HSE06 gives the (010) surface of Cu2CdGeSSe3 in Cm (4.0 Å film) a theoretical min. direct gap of 2.760 eV.

HSE06 predicts that Mg₂AuGaSe₄ in I4̄2m has a theoretical min. direct gap of 1.908 eV.

HSE06 predicts that the (1 0 0) facet of Cs₃H₂F in I4/mmm (film 8.7 angstroms in thickness) has a theoretical min. direct gap of 2.895 eV.

HSE06 gives the (1 0 0) facet of BeCd₃Te₄ in I4̄2m (film 12.5 angstroms in thickness) a theoretical min. direct gap of 1.483 eV.

HSE06 predicts that In3Ga2AsSb4 in Cm has a theoretical min. direct gap of 0.307 eV and a hole effective mass (harmonic mean over directions) of 0.053 m_e.

HISS+SOC gives the (1 1 0) facet of SrAgBi in F4̄3m (film 10.0 angstroms in thickness) a theoretical min. direct gap of 0.618 eV.

LDA gives the (1 1 0) facet of SrAsH in P2₁/m (film 15.8 angstroms in thickness) a theoretical min. direct gap of 0.658 eV.

rev-vdW-DF2 predicts that the (0 0 1) facet of Ag₄TeO₅ in I4/m (film 7.8 angstroms in thickness) has a theoretical min. direct gap of 0.413 eV.

r2SCAN predicts that the (0 1 0) facet of CdHg₂Te₃ in Cc (film 6.9 angstroms in thickness) has a theoretical min. direct gap of 1.232 eV.

HISS gives the (1 1 0) facet of Pb₂Ti₃O₈ in C2/m (film 16.0 angstroms in thickness) a theoretical min. direct gap of 4.246 eV.

PBEsol gives the (1 1 0) facet of RbCl₂F in P4/mmm (film 11.2 angstroms in thickness) a theoretical min. direct gap of 2.326 eV.

HSE06 gives the (0 1 0) facet of CdZn₂O₃ in Cc (film 5.0 angstroms in thickness) a theoretical min. direct gap of 2.389 eV.

As measured, bulk Bi2OS2 (tetragonal layered, CeOBiS2 type, P4/nmm) has a band gap of 0.99 eV (powder, diffuse reflectance). HSE06+D3 predicts that a freestanding sheet of Bi₂OS₂ in C2/m (1L nanosheet) has a theoretical min. direct gap of 2.845 eV.

HSE06+D3 gives a sheet of HfTiS4 in C2/m (2 layers) a theoretical min. direct gap of 1.212 eV.

HSE06 predicts that the (112̄0) facet of K₂CuIrH₆ in P3̄m1 (film 5.6 angstroms in thickness) has a theoretical min. direct gap of 3.269 eV.

HSE06 predicts that the (1 0 0) facet of YAuO in P4/nmm (film 5.7 angstroms in thickness) has a theoretical min. direct gap of 0.885 eV.

Experiment gives Cd0.75Hg0.25Te (alloy, F-43m) an optical gap of 1.15 eV (film, electrodeposited as x = 0.72, annealed at 300 C with Hg loss, optical absorption). HISS gives the (112̄0) facet of Cd₃HgTe₄ in P3m1 (film 4.6 angstroms in thickness) a theoretical min. direct gap of 3.057 eV.

PBEsol gives GaTaO₄ (gallium tantalate) in Pnc2 a theoretical min. direct gap of 3.631 eV.

r²SCAN+D3(BJ)-ATM predicts that the (0 1 0) facet of CdSnAsSb in Cc (film 4.5 angstroms in thickness) has a theoretical min. direct gap of 1.164 eV.

PBEsol gives a (110) slab of CdSiSb₂ (film thickness ~9 Å, plane indexed on the ordered lattice, Bi replacing the outermost Sb atoms) a theoretical min. direct gap of 0.362 eV.

BEEF-vdW predicts that BaPdTe in I4₁md has a theoretical min. direct gap of 0.405 eV.

r2SCAN gives the (100) surface of LiAg3Cl4 in I-42m (14.5 Å film) a theoretical min. direct gap of 2.250 eV.

PBEsol predicts that the (001) surface of BaIrP in Cmce (7.7 Å film) (remark: doubtful: the gap is so narrow that the bands may be crossed or inverted) has a theoretical min. direct gap of 0.182 eV.

mBEEF predicts that the (1 1 0) facet of Mg₂SeTe in P4/mmm (film 11.4 angstroms in thickness) has a theoretical min. direct gap of 1.766 eV.